Computed values

formula	symmetry	case	theory	result	lab value
W$_2$MoReS$_8$	#156	-	PBE+D3(BJ)	a 3.148 Å; c-axis lattice parameter 24.05 Å; crystallographic density D$_x$ 7.291 g/cc; average nearest-neighbor distance 2.402 Å	-
PtCu$_6$	#166	-	PET-OMat-S (machine-learned potential)	volume per atom 12.6 Å3/atom	-
TiMoN2	P3m1	-	PBE	volume per atom 9.9 Å3/atom	-
Cr$_2$WMoN$_4$	#25	+1.5% biaxial strain in the (001) plane	PBEsol	maximum distance from N to its first-shell neighbors 2.175 Å; lattice strain Δd/d$_0$ of the (001) planes -0.719 %	-
SnSi$_3$C$_4$	#156	-	PBEsol	calculated minimum direct energy gap 2.498 eV	-
HfTi3Si4	P21/m	-	PBE	volume per atom 15.5 Å3/atom	-
spinel zinc indate	-	+2% uniaxial strain along [110], other dimensions held	PBEsol	calculated energy band gap 1.13 eV	-
HfSi$_2$O$_6$	#5	-	PBEsol	directional harmonic mean hole mass ⟨1/m$_h$*⟩⁻¹ 3.709 m_0	-
Ru$_3$Pt	#44	-	PBEsol+SOC	N(E) within ~0.2 eV of E$_F$ 1.061 states/eV per atom; average Fermi velocity 3.789 10⁵ m/s	-
ScSb$_2$FeO$_6$	#160	-	MACE-MPA-0 (machine-learned potential)	wavenumber of the lowest-lying optical phonon at the Brillouin zone centre (negative if imaginary) 42.10 cm⁻¹	-
CaF2-type platinum dialuminide	-	on the lattice of PtGa2	PBEsol	bulk modulus B 130 GPa	-
Mo$_4$SSe$_7$	#156	+1% biaxial strain in the (0001) plane, other dimensions held	PBE+D3(BJ)	directional harmonic mean hole mass ⟨1/m$_h$*⟩⁻¹ 1.003 m_0; total energy per atom referenced to zero strain 2.452 meV per atom; mean in-plane stress σ$_∥$ (positive = tensile) 2.231 GPa	-
CsCl-type SiRu	#221	at 3 GPa	PBEsol	volume per atom 12.2 Å3/atom	-
zinc blende magnesium telluride	-	-	PET-OMat-S (machine-learned potential)	volume per atom 34.5 Å3/atom	MgTe (P63mc): volume 32.42 Å³/atom (diffraction)
Mg$_3$ZnO$_4$	#221	+1.5% shear strain between [001] and [110]	PBE	total energy per atom referenced to zero strain 0.882 meV per atom; shear component of the stress tensor 1.892 GPa	-
ScTeCl	-	sheet, on the lattice of GaTeCl	PBE	ionization potential (IP) 7.18 eV	-
SrAgBi	P63/mmc	-	PBE	formation energy from the elements -0.62 eV atom⁻¹	-
CdCu$_2$O$_3$	#156	-	PBE	crystallographic density D$_x$ 5.986 g/cc; average nearest-neighbor distance 2.005 Å; a 3.339 Å; c-axis lattice parameter 8.261 Å; average nearest-neighbor distance at the 4-coordinate Cu site 1.992 Å	-
GdOs$_3$Pb$_2$	#191	at 3 GPa	PBEsol	volume per atom 19.8 Å3/atom	-
Hg$_4$ZnSe$_5$	#119	-	PBE+D3	volume per atom 28.7 Å3/atom	-
W$_3$MoSe$_8$	#25	-1.5% biaxial strain in the (010) plane	PBE+D3(BJ)	volume per atom 19.3 Å3/atom	-
In$_3$AlGa$_2$As$_6$	#157	-	PET-OMat-S (machine-learned potential)	formation energy from the elements -0.28 eV atom⁻¹	-
CdZnSe$_2$	#160	-	PBE	wavenumber of the lowest-lying optical phonon at the Brillouin zone centre (negative if imaginary) 42.75 cm⁻¹	-
TiW2MoS8	P3m1	-3% uniaxial strain along [11-20]	PBE+D3(BJ)	a 3.177 Å; c-axis lattice parameter 24.07 Å; crystallographic density D$_x$ 6.180 g/cc; average nearest-neighbor distance 2.392 Å; shortest W nearest-neighbour distance 2.397 Å; maximum distance from W to its first-shell neighbors 2.422 Å	-